- CoNiO2 (space group P2/m), +2.4% biaxial strain in the (001) plane: LDA max. atomic spin moment m_s 2.249 μ_B, elastic strain energy 11.82 meV/atom, mean in-plane normal stress in the tension-positive convention 8.552 GPa
- tetragonal strontium nickel molybdate, uniaxial [100] strain of +3%: LDA+U max. atomic spin moment m_s 1.775 μ_B; vs measured: Sr2NiMoO6 (I4/m): ordered moment 1.88 μB (for Ni, at 20 K, by neutron diffraction, on a powder)